According to LDA, V(Li)^0 in LiInO (Cmmm) (biaxial ε∥ = -0.8%, (110) plane in the ordered lattice's basis, cell size 24 atoms, μi at pure-element values) has a defect formation energy of 3.14 eV.
According to GGA-PBE, Sn(Al) (site 4 of 4) in Al4ZnMgO8 (P1) (substitution level 1/8) (remark: doubtful) has a total spin magnetic moment of the cell of 0.124 Bohr magnetons and a largest on-site spin moment of 0.042 Bohr magnetons.
At the PET-MAD-S 1.6+D3(BJ) (machine-learned potential) level, the (11-20) surface of Al5PAs3Sb (R3m) (4.1 Å film) shows a surface energy of 0.75 J/m2.
At the rigid-ion Morse (force field) level, the (001) surface of SnGeO4 (I41/a) (5.5 Å film) shows a surface energy of 1.04 J/m2.
At the GGA-PBEsol level, VTl2CS (P-6m2) (remark: doubtful: it includes the strain energy of another functional's geometry) shows an E_form of 0.31 eV atom⁻¹.
According to GGA-PBE, V(Ni)^0 (6-fold site) in Ni5Zr (F-43m) (Zr-rich case, periodic cell with 24 atoms) (remark: doubtful) has a defect formation energy of 1.16 eV.
According to GGA-PBEsol, the (0 1 0) surface of PdPtGeSi (Pmc2_1) (12.2 Å slab) (remark: doubtful) has a N(E) within ~0.2 eV of EF of 0.387 states/eV per atom.
According to r²SCAN+rVV10, a sheet of C has a vacuum work function of 4.26 eV.
At the PET-OMat-S (machine-learned potential) level, the (1 1 1) surface of cubic Ag2O (Pn-3m) (5.4 Å slab) shows a surface energy of 0.48 J/m2.
At the r²SCAN level, CuCs3O (P6_3/mmc) shows a volume per atom of 39.6 Å3/atom.
At the AM05 level, V(Ca)^0 in EuGe2-type CaSi2 (27 atoms per supercell) shows a N(E) within ~0.4 eV of EF of 0.249 states/eV per atom.
According to MS2, V2EuLaO8 (I-4m2) (remark: doubtful: it includes the strain energy of another functional's geometry) has an E_form of -3.02 eV atom⁻¹.
According to GGA-PBEsol, Zn(Cd)^0 in ZnCdMgO3 (P2_1) (24 atoms per supercell) has an average outward breathing displacement of the defect's nearest neighbours of -0.173 Å and a maximum displacement of a host atom from its unrelaxed position of 0.228 Å.
At the MACE-MPA-0 (machine-learned potential) level, a neutral C vacancy (site 3 of 3) in TiWTaC3 (Imm2) (30-atom cell, from the pure elements) shows a defect formation energy of -0.16 eV.
According to GGA-PBE, CuAu-ordered GaAs0.5Sb0.5 (P-4m2) has a calculated band gap Eg of 0.00 eV. When GaAs0.5Sb0.5 (alloy, F-43m) is measured, the band gap is 0.81 eV.
According to r²SCAN+D3(BJ), I(Se) (next to 3 Sn) in Sn3ZrSe8 (P-3m1) (6.25% I substitution) has a unit-cell parameter a of 7.709 Å, a c-axis length of 6.329 Å, an average of the 3 shortest interatomic distances from the doping site of 3.048 Å and a relative change in volume per atom of 3.530 %.
At the GGA-PBEsol level, the (100) surface of CdZn4Te5 (I-4m2) (8.9 Å film) shows an ionization potential of 5.24 eV.
According to GGA-PBEsol, a two-dimensional (2D) nanosheet of HfNCl has an EA of 4.46 eV.
According to LDA, the (10-10) surface of Ti2HfN3 (P-3m1) (5.3 Å slab) (remark: doubtful: the average over energy may be far from the value at the Fermi level itself, and can even change the other way) has a N(E) within ~0.2 eV of EF of 0.540 states/eV per atom.
At the GGA-PBEsol level, a neutral Na-on-Ta antisite in NaLiTa2O4 (P-3m1) (under -0.8% of biaxial strain in the (0001) plane, 32-atom cell) shows a calculated largest gap near EF of 0.591 eV and a calculated energy of the lowest unoccupied state relative to the highest occupied state of 0.000 eV.
According to LDA, Ga2IrLi (Fm-3m) has a calculated band gap Eg of 0.00 eV. Experimentally, it has a band gap of 0 eV (a metal, no gap).
At the SevenNet-0+D3(BJ) (machine-learned potential) level, In(Zn) in ordered Mg0.5Zn0.5O (P-4m2) (substitution level 1/8) shows an energy of substitution of 0.74 eV.
According to r²SCAN, ordered ThAs0.5P0.5 (P4/mmm) has an incompressibility of 105 GPa.
According to GGA-PBE, the (1 0 1) surface of C16 NiZr2 (4.1 Å slab) has a vacuum work function of 3.56 eV.
At the GGA-PBE level, the (1 0 0) surface of ordered Sc0.6Al0.4N (C2/m) (13.2 Å slab) (remark: doubtful: it includes the strain energy of another functional's geometry) shows a surface energy of 2.90 J/m2.
At the LDA level, the (11-20) surface of w-BN (P6_3mc) (5.1 Å slab) shows an EA of 3.07 eV. In the lab, BN (cubic, F-43m) shows an electron affinity of -0.3 eV.
At the GGA-PBE level, Hf2MgCaP4 (P4/mmm) (remark: doubtful) shows a N(E) within ~0.4 eV of EF of 0.242 states/eV per atom.
According to GGA-PBEsol, a two-dimensional (2D) nanosheet of W2TiSe3Te3 (remark: doubtful) has a N(E) within ~0.4 eV of EF of 0.675 states/eV per atom.
According to MACE-MPA-0 (machine-learned potential), O(N) (site 6 of 8) in ordered Si0.5Ge2.5N4 (Cc) (substitution level 1/16) has an energy of substitution of -2.10 eV.
According to r²SCAN, the (10-10) surface of In2AlGa3N6 (P31m) (9.9 Å slab) (remark: doubtful: it includes the strain energy of another functional's geometry) has a surface energy of 1.67 J/m2.
According to GGA-PBEsol, Ba(Na) in monoclinic NaOH (P2_1/m) (12.5% Ba substitution) (remark: doubtful) has a total spin magnetic moment of the cell of 0.125 Bohr magnetons and a largest on-site spin moment of 0.001 Bohr magnetons.
According to MACE-MPA-0+D3(BJ) (machine-learned potential), the (1 1 0) surface of double perovskite ReBa2LiO6 (5.7 Å slab) has a surface energy of 0.91 J/m2.